First-principles data

crystal & symmetry & system & theory & remark & result & measured \\
\hline
tetragonal NaTaO3 & - & - & DFT (PBEsol) & - & volume 12 Å³/atom & NaTaO3 (Pnma): volume = 12.54 Å³/atom (diffraction) \\
Ir8GeSi7 & R3 & - & HSE06 hybrid DFT & doubtful: the step to a band edge, which was taken from another method's bands, may not hold here & theoretical band gap 0.0 eV & - \\
Li4NiHg2Sn & R3m & +1.6% uniaxial strain along [0001] & DFT (PBEsol) & - & volume 16 Å³/atom & - \\
LaTaN2F2 & #36 & +1.12% shear, axes [001] and [010] & CHGNet 0.3.0 (machine-learned potential) & - & energy relative to the unstrained cell 0.155 meV/atom; shear stress 0.293 GPa & - \\
fluorite TiO2 & Fm-3m & - & DFT (PBE) & - & volume 9 Å³/atom & TiO2 (P42/mnm): volume = 10.41 Å³/atom (diffraction) \\
wurtzite BeO & #186 & +2.4% biaxial strain parallel to (10-10) & GW (G₀W₀@LDA) & - & theoretical smallest direct gap 10.10 eV & unstrained BeO (P63mc): band gap = 10.4 eV \\
thallium molybdenum oxide (Tl2MoO6) & #162 & - & PET-OMat-S (machine-learned potential) & - & lowest optical phonon at the zone centre (negative if imaginary) 26.47 cm⁻¹ & - \\
WMoSTe3 & #156 & +1% biaxial strain parallel to (0001) & rev-vdW-DF2 & - & energy relative to the unstrained cell 2.401 meV/atom; mean in-plane stress, positive in tension 1.711 GPa & - \\
ZrTi2N3 & C2/c & - & r2SCAN meta-GGA & - & volume 10 Å³/atom & - \\
KBr2Cl & #123 & - & DFT (PBEsol) & - & density 2.546 g/cm³; mean distance to the nearest neighbour 2.668 Å; lattice constant a 4.356 Å; lattice constant c 8.054 Å; mean distance from the K site to its 4 nearest neighbours 3.080 Å & - \\
vanadium selenide (VSe2) & #164 & - & DFT-LDA & not the ground state; without LO-TO splitting & highest zone-center phonon frequency 358 cm-1 & - \\
AlBNAs & Pmm2 & at 8 GPa & WC & - & density of states within about 0.2 eV of the Fermi level 0.188 states/eV per atom; mean Fermi velocity 8.556 10⁵ m/s & - \\
Mg3Bi2S2Cl8 & #12 & - & r2SCAN+rVV10 & - & mean electron effective mass 0.98 m_e & - \\
MgSiSb2 & Pna21 & - & DFT (PBEsol) & - & hole mass (harmonic mean over directions) 0.198 m_e & - \\
InGa3SeS3 & #156 & - & optB88-vdW & - & hole mass (harmonic mean over directions) 0.271 m_e & - \\
lead tin oxide (PbSnO3) & #99 & - & rev-vdW-DF2 & - & density 8.879 g/cm³; mean distance to the nearest neighbour 2.152 Å; lattice constant a 4.103 Å; mean distance from the Sn site to its first shell of neighbours 2.018 Å & PbSnO3 (phase not stated): density = 8.1 g/cm³ \\
Sr2SeSO6 & #6 & - & MACE-MPA-0 (machine-learned potential) & - & lowest optical phonon at the zone centre (negative if imaginary) 42.49 cm⁻¹ & - \\
lead bismuth tantalum oxide (Pb2BiTaO6) & #38 & -1% biaxial strain parallel to (001) & DFT (PBEsol) & - & volume 17 Å³/atom & - \\
vanadium platinum sulfide (VPt2S6) & - & 2D sheet, cell parameters taken from VPt2Se6 & DFT (PBE) & - & net magnetic moment 0.1 μB/atom & - \\
SnSiC2 & P3m1 & - & PET-MAD-S 1.6 (machine-learned potential) & without LO-TO splitting & highest zone-center phonon frequency 901 cm-1 & - \\
MgW intermetallic & #65 & +1.5% biaxial strain parallel to (001) & PET-OMAD-S (machine-learned potential) & without LO-TO splitting & highest zone-center phonon frequency 284 cm-1 & - \\
Ta2Mo3Co3 intermetallic & #38 & under 2.5 GPa pressure & DFT (PBE) & - & volume 14 Å³/atom & - \\
WCrO6 & P21 & - & r2SCAN meta-GGA & doubtful & mean electron effective mass 0.93 m_e & - \\
ordered Al1.5Ga0.5O3 & #148 & - & r2SCAN meta-GGA & - & theoretical band gap 5.4 eV & Al1.5Ga0.5O3 (alloy, R-3c): band gap = 7.88 eV (film, XPS energy-loss onset) \\
titanium tungsten oxide (TiWO5) & #107 & - & DFT (PBEsol) & - & formation energy -2.4 eV/atom & - \\
vanadium tungsten nitride (VWN2) & #166 & under 20 GPa pressure & DFT (PBE) & doubtful & density of states within about 0.2 eV of the Fermi level 0.716 states/eV per atom; mean Fermi velocity 3.854 10⁵ m/s & - \\
In4Ga4SSe7 & Pm & - & PET-MAD-S 1.6+D3(BJ) (machine-learned potential) & - & bulk modulus 32 GPa & - \\
ordered W0.5Mo0.5O3 & #99 & -0.75% biaxial strain parallel to (001) & PET-MAD-S 1.6 (machine-learned potential) & without LO-TO splitting & highest zone-center phonon frequency 1015 cm-1 & - \\
Ga3AsP2O12 & #5 & - & DFT (PBEsol) & doubtful & hole mass (harmonic mean over directions) 3.568 m_e & - \\
rutile VO2 & - & +2.4% biaxial strain parallel to (001) & WC & - & density of states within about 0.2 eV of the Fermi level 0.523 states/eV per atom; spin polarisation near the Fermi level 81.78 %; largest spin moment on one atom 0.980 μB & - \\
LiZn2Pt intermetallic & #225 & - & DFT-LDA & - & density of states within about 0.2 eV of the Fermi level 0.305 states/eV per atom; mean Fermi velocity 10.02 10⁵ m/s & - \\
pyrophanite (MnTiO3) & R-3 & - & r2SCAN meta-GGA & not the ground state & largest spin moment on one atom 4.456 μB & ordered moment = 4.529 μB (for Mn, 5 K, neutron powder diffraction) \\